Simulation summary

## Al6N5As (space group P31m)
DFT-HSE06 results
calculated direct band gap: 4.011 eV

## orthorhombic magnesium orthosilicate (Mg₂SiO₄) (space group Cmc2₁), under biaxial strain of +1.2% in the (001) plane
HSE12 results
calculated direct band gap: 7.154 eV
measured: unstrained Mg2SiO4 (forsterite, Pnma): band gap 8.7 eV (300 K, normal-incidence specular reflectance)

## hexagonal silicon carbide (SiC) (space group P6̄m2), -2% axial strain in the [0001] direction
evGW0@r²SCAN results
calculated direct band gap: 2.772 eV
measured: unstrained SiC (cubic, F-43m): smallest direct gap 6.0 eV (300 K)

## monoclinic CH₅NO₂ (space group Pc), at p = 2 GPa
PBEsol+D3(BJ) results
calculated direct band gap: 4.344 eV

## rhombohedral SnTlF₃ (space group R3̄)
r²SCAN+rVV10 results
calculated direct band gap: 3.491 eV

## cubic SnCa₆O₈ (space group Fm3̄m), fixed Cd₆SnO₈ cell
LC-ωPBE results
calculated direct band gap: 10.52 eV

## rhombohedral AlGaMgO₄ (space group R3m), fixed MgInAlO₄ cell
GW (G0W0@r²SCAN) results
calculated direct band gap: 4.395 eV

## orthorhombic lithium metagermanate (Li₂GeO₃) (space group Cmc2₁), fixed Li₂SiO₃ cell
DSH results
calculated direct band gap: 7.857 eV
measured: unstrained Li2GeO3 (Cmc21): optical gap 6.0 eV